Simulation summary

tetragonal Co<sub>4</sub>FeMn<sub>5</sub> [P4/mmm, #123]
functional: LDA
density of states within about 0.2 eV of the Fermi energy: 1.026 states/eV per atom
spin polarization near the Fermi level: 78.11 %
maximum site-projected spin moment: 2.723 μB

triclinic C<sub>17</sub>H<sub>15</sub>NO<sub>4</sub> [P1, #1]
functional: r2SCAN+D3(BJ)
volume per atom: 9.3 Å^3/atom
expt.: volume 10.02 Å³/atom (293 K, diffraction)

rhombohedral SnMgPb<sub>2</sub>S<sub>4</sub> [R-3m, #166]
functional: PET-OMAD-S (machine-learned potential)
elastic stiffness constant C<sub>44</sub>: 47.21 GPa
polycrystalline Poisson's ratio ν (Hill average): 0.276
isotropic aggregate V<sub>P</sub>: 4.033 km s⁻¹
polycrystalline shear wave velocity: 2.244 km s⁻¹
Debye temperature derived from elastic moduli: 261.4 K

orthorhombic ordered K<sub>0.5</sub>Na<sub>0.5</sub>NbSe<sub>3</sub> [Cmm2, #35]
functional: GAM
remark: doubtful: it relaxed to a cell whose proportions differ from the given one's by over 8%
frequency of the lowest Γ-point optical mode (negative values denote imaginary frequencies): 35.64 cm⁻¹